crystal; space group; case; theory; result; lab value
BaBi₂O₆; P-31m; -; DFT (r2SCAN); formation energy -1.50 eV per atom; -
CuGaS2; P-4m2; on the lattice of CuGaSe2; r2SCAN+D3(BJ); calculated smallest direct gap 0.192 eV; unstrained CuGaS2 (chalcopyrite, I-42d): band gap = 2.43 eV
Hf₅Zn; P-62m; -; OFR2; volume 20.4 Å³ per atom; -
TiN; -; -; DFT-PBEsol; density of states within about 0.4 eV of the Fermi level 0.399 states/eV per atom; -